Computed values

CsPbCl2I (Pmmm) / PET-MAD-S 1.6 (machine-learned potential) / bulk modulus 17 GPa
cubic PbTiO₃, Pmmm initial structure / DFT-r2SCAN (remark: doubtful: it includes the strain energy of another functional's geometry) / relative energy vs. the P4mm polymorph 27.54 meV per atom
Zr-Hg compound ZrHg₃ (Pm3̄m, no. 221) / DFT-r2SCAN / mean density of states in a window of roughly ±0.2 eV centred on EF 0.829 states/eV per atom / average band velocity magnitude at EF 3.974 10⁵ m/s
rock salt LaTe / PET-MAD-S 1.6 (machine-learned potential) / mean atomic volume 33.6 Å^3/atom; vs lab value: volume = 33.22 Å³/atom (diffraction)
ScAl (Fd-3m) / rSCAN / average band velocity magnitude at EF 3.267 10⁵ m/s
TaTiSi₂ (tantalum titanium silicide) (Cmmm, no. 65), ε_biax = -1% in the (001) plane / PET-OMat-S (machine-learned potential) / lowest ω_opt(Γ) (< 0 if imaginary) -34.15 cm-1
NaBeSb (sodium beryllium antimonide) (P6₃/mmc, no. 194), ε_biax = -0.8% in the (0001) plane / SevenNet-0+D3(BJ) (machine-learned potential) / lowest ω_opt(Γ) (< 0 if imaginary) 38.83 cm-1
Fe₂GeO (Cmmm, no. 65) / DFT-PBE / mean atomic volume 12.5 Å^3/atom
RbLi₃O₂ (rubidium lithium oxide) (P3̄m1, no. 164) / DFT (LDA) / conduction-band effective mass 0.51 m0
B2 RuAl (Pm3̄m, no. 221) / PET-OMat-S (machine-learned potential) / Hill-averaged shear modulus GH 95.82 GPa / E_VRH 247.0 GPa / C11 282.0 GPa / C12 151.3 GPa / C44 123.9 GPa / νH 0.289; vs lab value: shear modulus = 106 GPa (polycrystal, experimental column of Table 8), Young's modulus = 267 GPa, Poisson's ratio = 0.28 (polycrystal, experimental column of Table 8)
Al₃SbAs₂ (Imm2, no. 44) / DFT (LDA) (remark: doubtful: it includes the strain energy of another functional's geometry) / heat of formation -0.35 eV per atom
Sn₂SiGeS₄Se₄ (C2, no. 5) / DFT-r2SCAN / lattice constant a 8.404 angstrom / lattice parameter b 9.579 angstrom / lattice constant c 8.337 angstrom / ρ 3.873 g cm⁻³ / average distance from each atom to its closest neighbor 2.266 angstrom / ∠(a, c) of the conventional cell 91.91 °
TiSi₂O₆ (C2, no. 5), uniaxial [010] strain of -3.6% / PBE0 / calculated minimum direct band gap 6.726 eV
Co-Ni-Al compound CoNi₂Al₃ (P4/mmm, no. 123), ε_biax = +2% in the (001) plane / DFT-PBEsol / magnetization M 0.07 Bohr magnetons per atom
AlBP₂ (P3m1, no. 156) / rVV10 / ρ 2.681 g cm⁻³ / average distance from each atom to its closest neighbor 2.126 angstrom / lattice constant a 3.410 angstrom / lattice constant c 12.27 angstrom / average P-site bond length (3 nearest neighbors) 2.152 angstrom
CuZn5O6 (P-4m2) / SevenNet-l3i5 (machine-learned potential) / Hill-averaged shear modulus GH 30.90 GPa / E_VRH 85.90 GPa / C11 188.7 GPa / C12 83.67 GPa / C13 120.6 GPa / C33 145.3 GPa
alpha-GeS / rVV10 / calculated minimum direct band gap 1.346 eV; vs lab value: smallest direct gap = 1.7 eV (single crystal, 20 K, photoreflectance)
rutile HfO2 (P42/mnm), +3% uniaxial strain along [110], other dimensions held / DFT-PBEsol / direction-averaged hole mass mh (harmonic mean) 2.071 m0 / E_strained − E_unstrained 14.36 meV per atom / axial stress under uniaxial loading (tensile positive) 12.37 GPa
PbSnSSe (P2₁/m, no. 11) / HSE03 (remark: doubtful: it includes the strain energy of another functional's geometry) / energy relative to the P2/m ordering -11.72 meV per atom
Ta-Nb-Ir compound TaNbIr₂ (P4/mmm, no. 123), ε_biax = -1.6% in the (001) plane / MACE-MPA-0 (machine-learned potential) / mean atomic volume 15.9 Å^3/atom
Sn2Ge2SeTe3, sheet, +0.8% biaxial strain in its plane / rev-vdW-DF2 / direction-averaged hole mass mh (harmonic mean) 0.128 m0 / E_strained − E_unstrained 0.847 meV per atom / mean in-plane 2D stress (positive = tensile) 0.766 N/m
PdNiGe₂ (palladium nickel germanide) (Pmn2₁, no. 31), uniaxial [001] strain of -1% / DFT-r2SCAN / mean atomic volume 14.8 Å^3/atom
rock-salt HfN (Fm-3m) / optB88-vdW / mean density of states in a window of roughly ±0.2 eV centred on EF 0.313 states/eV per atom / average band velocity magnitude at EF 10.64 10⁵ m/s
BaSrRhO₄ (barium strontium rhodium oxide) (I4mm, no. 107) / MACE-MPA-0 (machine-learned potential) / mean atomic volume 15.1 Å^3/atom
HfSi₅C₃Ge₃ (Pm, no. 6) / DFT-r2SCAN / calculated bandgap energy 0.00 eV
SiHfO₄ (P4/nbm, no. 125) / PET-OMat-S (machine-learned potential) / mean atomic volume 9.8 Å^3/atom; vs lab value: SiHfO4 (I41/amd): volume = 10.73 Å³/atom (diffraction)
GaSb (gallium antimonide) (P4/mmm, no. 123) / DFT-PBEsol / mean density of states in a window of roughly ±0.2 eV centred on EF 0.462 states/eV per atom
Co-Ag-Cu compound Co₅AgCu₂ (Pm, no. 6), ε_biax = -0.8% in the (100) plane / MACE-MPA-0 (machine-learned potential) / E_strained − E_unstrained 1.254 meV per atom / mean in-plane stress (negative in compression) -2.090 GPa
NiSi2 (Fm-3m), +1.5% biaxial strain in the (001) plane / DFT (LDA) (remark: without LO-TO splitting) / highest phonon wavenumber at q = 0 (without LO–TO splitting) 357 cm-1
GeSnO₄ (C2, no. 5) / optB88-vdW / mean atomic volume 17.2 Å^3/atom
CoNiF4 (P21/c), -0.75% uniaxial strain along [010] / DFT-PBEsol / magnetization M 0.00 Bohr magnetons per atom
α-Si₃N₄ / DFT-PBE / calculated bandgap energy 4.69 eV; vs lab value: optical gap = 5.6 eV (powder, diffuse reflectance edge)